Calculations on Pt5ZnP (P4/mmm, #123) with r2SCAN yield a net magnetization of 0.00 μB per atom.
Calculations on pyrochlore Cd2Sb2O7 with HSE06 yield a computed electronic band gap of 2.34 eV.
With r²SCAN for the defects, against the other code's G0W0 band edges, we obtain for MgAu2F8 (P2_1/c, #14) a Fermi-level limit for hole doping measured upward from the one-shot GW valence band top of 0.89 eV.
With r2SCAN, we obtain for CoIn8(PF6)7F6 (P-1, #2) a shear elastic modulus of 5 GPa and a Young's modulus E of 14 GPa.
With HSE06, we obtain for Cu2Ga2TeSe3 (C2, #5) a computed electronic band gap of 1.33 eV.
With r²SCANh, we obtain for Hg7Zn24GeS32 (Cm, #8) a computed electronic band gap of 1.70 eV.
As measured, CsBa2Nb3O10 (P4/mmm) has a band gap of 3.25 eV (powder, diffuse reflectance). Calculations on Dion–Jacobson CsBa2Nb3O10 with HSE06 yield a computed electronic band gap of 2.77 eV.
With r2SCAN, we obtain for HgGa4As4S (R3m, #160) a bulk modulus K of 69 GPa.